DFT (r2SCAN) run on copper niobate [No. 136] finished: average volume per atom = 11 Å3/atom; vs observed: CuNb2O6 (Pbcn): volume 11.26 Å³/atom (diffraction)
DFT (r2SCAN) run on CoMgDy4 [No. 216] finished: average volume per atom = 25 Å3/atom
rev-vdW-DF2 run on HfTe [No. 129] finished: average volume per atom = 24 Å3/atom
hybrid DFT (HSE06) run on In2CuAgS4 [No. 121] finished: average volume per atom = 23 Å3/atom
DFT (PBEsol) run on rock-salt scandium antimonide [No. 225] finished: average volume per atom = 24 Å3/atom; vs observed: volume 24.87 Å³/atom (diffraction)
r2SCAN+rVV10 run on SnTl4 [No. 166] finished: average volume per atom = 29 Å3/atom
r2SCAN+rVV10 run on SrKPS4 [No. 62] finished: average volume per atom = 26 Å3/atom; vs observed: volume 26.11 Å³/atom (220 K, diffraction)
DFT (r2SCAN) run on Ca3As2P [No. 189] finished: average volume per atom = 26 Å3/atom
r2SCAN+U run on Sr5Mn5O13 [P4/m] finished: average volume per atom = 12 Å3/atom; vs observed: volume 12.29 Å³/atom (293 K, diffraction)
DFT (r2SCAN) run on half-Heusler CoZrSb [No. 216] finished: average volume per atom = 19 Å3/atom
DFT (r2SCAN) run on Pt3Co3Ti2 [No. 47] finished: average volume per atom = 13 Å3/atom
r2SCAN+rVV10 run on Sr4SbAsO [No. 107] finished: average volume per atom = 29 Å3/atom
r2SCAN+rVV10 run on Al2Sr3As4 [No. 15] finished: average volume per atom = 27 Å3/atom
DFT (r2SCAN) run on Pr3Pd2Ge3 [Cmcm] finished: average volume per atom = 23 Å3/atom
DFT (r2SCAN) run on rubidium indium molybdate [No. 164] finished: average volume per atom = 19 Å3/atom; vs observed: volume 18.62 Å³/atom (diffraction)
DFT (r2SCAN) run on Sc3P2 [No. 62], without spin polarization finished: average volume per atom = 19 Å3/atom
DFT (r2SCAN) run on RuZnLaBaO6 [No. 1] finished: average volume per atom = 13 Å3/atom
r2SCAN+U run on Cr4Li2Si4O13 [No. 2] finished: average volume per atom = 11 Å3/atom
DFT (r2SCAN) run on Zn3Ag [No. 187] finished: average volume per atom = 15 Å3/atom
DFT (r2SCAN) run on Ba2SeO5 [Pnma] finished: average volume per atom = 16 Å3/atom
DFT (r2SCAN) run on Al6Fe6Ho [No. 71] finished: average volume per atom = 14 Å3/atom
r2SCAN+rVV10 run on Bi4Hg3Sb2 [No. 2] finished: average volume per atom = 31 Å3/atom
DFT (r2SCAN) run on TlTi6Sb [No. 200] finished: average volume per atom = 18 Å3/atom
DFT (r2SCAN) run on CoGeAs [No. 14] finished: average volume per atom = 15 Å3/atom